Simulation summary

[DFT-LDA] BaMnSb2 (space group I4/mmm), +2.4% biaxial strain in the (100) plane: net moment = 0.00 μB per atom
[r2SCAN meta-GGA] tetragonal SnZrO3 (space group P4mm): mean electron mass = 0.34 electron masses
[DFT (PBE)] tetragonal HfZrN2 (space group P4/nmm), under biaxial strain of -2% in the (001) plane: lattice constant a = 3.162 Å, lattice constant c = 9.216 Å, density = 10.73 g/cm³, mean distance to the nearest neighbour = 2.237 Å, shortest distance from Hf to its first shell of neighbours = 2.236 Å, longest distance from Hf to its first shell of neighbours = 2.286 Å
[DFT (PBEsol)] weberite-type Na2NiAlF7: energy of formation = -2.78 eV per atom
[DFT (PBE)] SnSi2O6 (space group C2), -1.6% biaxial strain in the (001) plane: mean electron mass = 0.58 electron masses
[MACE-MPA-0 (machine-learned potential)] tetragonal NaLiFe2P2 (space group P4mm): lowest optical phonon at the zone centre (negative if imaginary) = 166.9 cm⁻¹
[PET-MAD-S 1.6 (machine-learned potential)] tetragonal Cs2SnICl5 (space group I4mm): volume = 34.5 Å³ per atom
[DFT (PBEsol)] hexagonal InCuGa2O4 (space group P-6m2): lowest optical phonon at the zone centre (negative if imaginary) = 48.94 cm⁻¹
[SevenNet-l3i5 (machine-learned potential)] rhombohedral Mg3Zn2S3Se2 (space group R3m): lowest optical phonon at the zone centre (negative if imaginary) = 30.94 cm⁻¹
[PET-OMat-S (machine-learned potential)] TiC (space group P-6m2): volume = 10.8 Å³ per atom [measured: TiC (Fm-3m): volume = 10.13 Å³/atom (diffraction)]
[PET-MAD-S 1.6 (machine-learned potential)] rhombohedral InGa5AlSb7 (space group R3m): bulk modulus = 47 GPa
[MACE-MPA-0 (machine-learned potential)] monoclinic Ti2MoFe (space group P2/m), -1% axial strain in the [001] direction: volume = 14.7 Å³ per atom
[DFT (PBEsol)] monoclinic CoPd2Au2Cu (space group Pm), +2% biaxial (001) strain at constant perpendicular cell length: net moment = 0.39 μB per atom
[DFT (PBEsol)] tetragonal TaNiAl2 (space group I4/mmm), pressurized to 4.5 GPa: density of states within about 0.2 eV of the Fermi level = 0.771 states/eV per atom, mean Fermi velocity = 2.779 10⁵ m/s
[DFT (PBEsol)] LaFe4P12 (space group Im-3), +0.75% biaxial strain in the (001) plane: density = 5.193 g/cm³, mean distance to the nearest neighbour = 2.272 Å, shortest distance from La to its first shell of neighbours = 2.970 Å, longest distance from La to its first shell of neighbours = 3.365 Å, strain normal to the (001) plane = -0.336 % [measured: unstrained LaFe4P12 (Im-3): density = 5.08 g/cm³ (X-ray density, X-ray diffraction)]
[EAM (force field)] cubic Fe5Mo3 (space group Im-3m), under biaxial strain of +3.6% in the (111) plane: energy relative to the unstrained cell = 38.58 meV/atom, mean in-plane stress, positive in tension = 12.60 GPa
[DFT (PBEsol)] orthorhombic SnSiO4 (space group Cmmm), under biaxial strain of -1.5% in the (010) plane: volume = 9.7 Å³ per atom
[DFT-LDA] monoclinic Ti5CN4 (space group C2/m), applied [001]–[010] shear of +1.5%: density of states within about 0.2 eV of the Fermi level = 0.334 states/eV per atom, energy relative to the unstrained cell = 1.563 meV/atom, shear stress = 3.645 GPa
[PBE+D3(BJ)] rhombohedral GeSc2Se2Te2 (space group R3m), pressurized to 2 GPa: volume = 25.0 Å³ per atom
[GFN1-xTB (tight binding)] beta-copper(I) chloride: lowest optical phonon at the zone centre (negative if imaginary) = 50.85 cm⁻¹
[GFN1-xTB (tight binding)] beta-tin Si (space group I41/amd): lowest optical phonon at the zone centre (negative if imaginary) = 133.5 cm⁻¹
[DFT (PBEsol)] trigonal Ga3PAs2 (space group P3m1), with the lattice vectors of In3PAs2 (remark: doubtful): shear modulus (Hill average) = 29.98 GPa, Young's modulus (Hill average) = 60.31 GPa, elastic constant C11 = 61.43 GPa, elastic constant C12 = 2.38 GPa, elastic constant C13 = -2.69 GPa, elastic constant C33 = 66.20 GPa
[SevenNet-l3i5 (machine-learned potential)] MoCrB4 (space group P6/mmm), +0.75% uniaxial strain along [1-100]: volume = 8.2 Å³ per atom
[SCAN] orthorhombic LaMnSi2 (space group Cmcm), under biaxial strain of -1% in the (100) plane: density of states within about 0.2 eV of the Fermi level = 0.285 states/eV per atom, spin polarisation near the Fermi level = -12.78 %, largest spin moment on one atom = 2.206 μB [measured: unstrained LaMnSi2 (TbFeSi2 type, Cmcm): ordered moment = 2.07 μB (for Mn, neutron diffraction)]
[DFT-LDA] 2H-calcium digermanide: volume = 22.3 Å³ per atom
[vdW-DF2] orthorhombic AlB3N4 (space group Pmm2), pressurized to 3 GPa (remark: doubtful): hole mass (harmonic mean over directions) = 1.198 m_e
[DFT-LDA] tetragonal NbAl2 (space group I4/mmm), pressurized to 9 GPa: density of states within about 0.2 eV of the Fermi level = 0.677 states/eV per atom, mean Fermi velocity = 4.664 10⁵ m/s
[EAM (force field)] Heusler ZrCu2Al: lowest optical phonon at the zone centre (negative if imaginary) = 156.6 cm⁻¹
[DFT (PBE)] C, sheet: mean in-plane Young's modulus of the sheet = 342.7 N/m
[r2SCAN+D3(BJ)] Bi3Sb3Se4S2 (space group P3m1): volume = 28.0 Å³ per atom
[WC] rock salt tin antimonide (space group Fm-3m), +1% axial strain in the [111] direction (remark: doubtful: the k-mesh, or the interpolation on it, may be too coarse): density of states within about 0.2 eV of the Fermi level = 0.482 states/eV per atom, mean Fermi velocity = 13.04 10⁵ m/s
[RPBE] tetragonal zirconia (space group P42/nmc), -1.2% axial strain in the [001] direction: lowest optical phonon at the zone centre (negative if imaginary) = 53.54 cm⁻¹